DFT results

| crystal | symmetry | case | functional | remark | result | experimental value |
|---|---|---|---|---|---|---|
| La₅Si₃ | I4/mcm | - | LDA | - | E_f -0.60 eV per atom | - |
| Ca3NAs | Pnma | - | PET-OMat-S (machine-learned potential) | - | V/N 21.7 Å³ per atom | volume = 21.45 Å³/atom (diffraction) |
| CdP₂O₆ | C2/c | - | PBE | - | computed band gap 3.91 eV | - |
| Cu2InAlO4 | C2/m | -1% biaxial strain in the (010) plane | PBEsol | - | computed minimum direct band gap 1.230 eV | - |
| α-LiSiNO | - | -3.6% [010] uniaxial strain | PBE | - | a-axis lattice constant 5.270 angstrom; b-axis length 6.180 angstrom; c-axis lattice parameter 4.813 angstrom; ρ 2.756 g/cc; average nearest-neighbor distance ⟨dNN⟩ 1.713 angstrom; d_min(N–first shell) 1.765 angstrom | LiSiNO (Pca21): a = 5.199, b = 6.389, c = 4.74 Å (on the paper's own axes) |
| Pt3NiGeSi3 | Pm | at 5 GPa | PBEsol | - | a-axis lattice constant 5.444 angstrom; b-axis length 3.538 angstrom; c-axis lattice parameter 5.853 angstrom; ρ 11.80 g/cc; average nearest-neighbor distance ⟨dNN⟩ 2.366 angstrom | - |
| TaSiC₂ | P6₃mc | - | PBEsol | - | DOS within ~0.4 eV of EF 0.355 states/eV per atom | - |
| NbMoSe₂Te₂ | P6̄m2 | at 3 GPa | r2SCAN | doubtful: the average over energy may be far from the value at the Fermi level itself, and can even change the other way | DOS within ~0.2 eV of EF 0.819 states/eV per atom | - |
| ScInN2 | C2/m | - | PBEsol | - | Debye temperature from elastic wave velocities 606.8 K | - |
| BaSnTi2O6 | P4mm | - | GW (G0W0 from PBE) | - | computed minimum direct band gap 3.644 eV | - |
| In3GaP4 | P-43m | - | PBE | - | polycrystalline Poisson's ratio ν (Hill average) 0.266; Vickers hardness (empirical model) 5.268 GPa; longitudinal sound speed in the polycrystalline material 4.947 km/s; polycrystalline shear wave velocity 2.792 km/s; Debye temperature from elastic wave velocities 316.4 K | - |
| GaN | P6₃/mmc | - | PBE | - | energy relative to wurtzite 608.0 meV per atom | - |
| SnGeSeTe | Pm | at 0.5 GPa | HSE06@PBE | - | computed minimum direct band gap 0.931 eV | - |
| GeSiO4 | Cmmm | - | revPBE | - | lowest optical phonon frequency at Γ (imaginary shown as negative) 156.3 1/cm | - |
| MnFe₂BGe | I4/mcm | - | PBE | - | a-axis lattice constant 5.243 angstrom; c-axis lattice parameter 8.359 angstrom | - |
| hematite (Fe₂O₃) | - | +3% biaxial strain parallel to (0001) | r2SCAN | - | strain perpendicular to the (0001) plane -2.798 % | - |